crystal & symmetry & lab value & method & result \\
\hline
Y20Sn12C & P2/m & - & r²SCAN & mean atomic volume 28 Å³/atom \\
Rb₃Bi₂NpS₆ & C2/m, No. 12 & - & r2SCAN+rVV10 & conduction-band effective mass 0.84 mₑ \\
Na₂Sc₂ThTe₆ & C2/m, No. 12 & - & r2SCAN+rVV10 & DOS-weighted average of E − E_VBM over occupied Te 5s states -10.30 eV; tellurium 5p occupation number per atom 4.7; DOS-weighted average of E − E_VBM over occupied Te 5p states -1.88 eV \\
LaTaON2 & Pmc21 & LaTaON2 (alloy, C2/m): band gap = 1.9 eV (optical measurement); LaTaON2 (alloy, Imma): band gap = 2.0 eV (optical measurement) & HSE06 & calculated lowest direct bandgap 2.46 eV; calculated fundamental gap including spin–orbit effects 2.00 eV; calculated lowest direct bandgap including spin-orbit interaction 2.43 eV \\
TaV₂Ru & F4̄3m, No. 216 & - & r²SCAN & unscreened intraband plasma energy 4.95 eV; energy of the lowest plasmon mode 10.79 eV; plasmonic quality factor −ε1/ε2 at 633 nm 0.22; fraction of incident sunlight absorbed by an opaque specimen 36 %; T_lum (film thickness 10 nm) 15 %; mean imaginary dielectric constant ε₂ due to interband transitions at wavelengths of 800 to 2500 nm 48 \\
LaRh₂Al₃ & P6/mmm, No. 191 & - & r²SCAN & unscreened intraband plasma energy 4.42 eV; lowest principal unscreened plasma frequency 3.45 eV; energy of the lowest plasmon mode 15.06 eV; plasmonic quality factor −ε1/ε2 at 633 nm 0.17; fraction of incident sunlight absorbed by an opaque specimen 41 %; T_lum (film thickness 10 nm) 37 % \\
Ca₄RhN & C2/c, No. 15 & - & r²SCAN & reflectivity (450 nm) 32 %; reflectivity (550 nm) 34 %; reflectivity (633 nm) 42 %; reflectivity (650 nm) 42 % \\
C₇H₆ClNO & P2₁/c, No. 14 & - & r2SCAN+rVV10 shifted to the HSE06 gap & principal refractive index at 589 nm (23° from a) 1.62; refractive index n along [010] at λ = 589 nm 1.91; principal index of refraction at λ = 589 nm with vibration direction 26° from c 2.21 \\
ordered Ba₀.₅Sr₀.₅Cl₂ & R3̄m, No. 166 & - & r2SCAN+rVV10 shifted to the HSE06 gap & long-wavelength refractive index 1.70; high-frequency relative permittivity 2.88; refractive index at 589 nm 1.72; Δn (long-wavelength limit) 0.001; birefringence value (Δn) at λ = 589 nm 0.001; Abbe number 49 \\
NiV2O6 & P-1 & - & HSE06 & calculated Eg 3.3 eV \\
La₃PdAg & C2/m, No. 12 & - & r²SCAN & mean atomic volume 30 Å³/atom \\
Tl2Cu2NpS4 & C2/m & - & r²SCAN & ΔE_hull 0.0 meV per atom; crystal binding energy relative to isolated atoms 4.07 eV/atom; crystallographic density Dx 7.33 g/cm^3; ΔEf with SOC -0.908 eV/atom \\